DFT results

PET-OMat-S (machine-learned potential) predicts that AgCuZnAl in F-43m (remark: without LO-TO splitting) has a highest-frequency Γ mode without LO–TO splitting of 224 1/cm.

PBEsol predicts that Mg4CdO5 in I4/m (remark: doubtful: two programs disagree under PBEsol; without LO-TO splitting) has a highest-frequency Γ mode without LO–TO splitting of 574 1/cm.

HSE06 predicts that BaRu2Sb2 in I4/mmm (remark: without LO-TO splitting) has a highest-frequency Γ mode without LO–TO splitting of 250 1/cm.

PBEsol predicts that ordered Sn0.8Ge0.2Te in I4 (applied [100]–[001] shear of +1.12%) (remark: doubtful: the cells may differ in a second way, such as a distortion that only some of them made, so their differences needn't come from the stated change; without LO-TO splitting) has a highest-frequency Γ mode without LO–TO splitting of 117 1/cm.

SevenNet-l3i5 (machine-learned potential) predicts that KCuO in I4/mmm (-3% biaxial strain in the (001) plane) (remark: without LO-TO splitting) has a highest-frequency Γ mode without LO–TO splitting of 606 1/cm.

SevenNet-0 (machine-learned potential) gives LaPtP in P63/mmc (remark: without LO-TO splitting) a highest-frequency Γ mode without LO–TO splitting of 220 1/cm.

HSE06 predicts that LaInSe2 in Pmn21 (remark: without LO-TO splitting) has a highest-frequency Γ mode without LO–TO splitting of 202 1/cm.

r²SCAN predicts that xenotime-type lutetium phosphate (remark: without LO-TO splitting) has a highest-frequency Γ mode without LO–TO splitting of 1068 1/cm. When LuPO4 (I41/amd) is measured, the highest zone-centre phonon is 1069 cm⁻¹ (single crystal, polarized micro-Raman at room temperature).

PBEsol gives cesium hexachloroniobate(V) in R-3 (remark: without LO-TO splitting) a highest-frequency Γ mode without LO–TO splitting of 360 1/cm.

PET-MAD-S 1.6 (machine-learned potential) predicts that InAl2As3 in Imm2 (-3.6% biaxial strain in the (001) plane) (remark: without LO-TO splitting) has a highest-frequency Γ mode without LO–TO splitting of 375 1/cm.

r²SCAN gives MgAl2GeO6 in R3 (remark: without LO-TO splitting) a highest-frequency Γ mode without LO–TO splitting of 741 1/cm.

HSE06 predicts that La2PtZn in Amm2 (remark: without LO-TO splitting) has a highest-frequency Γ mode without LO–TO splitting of 165 1/cm.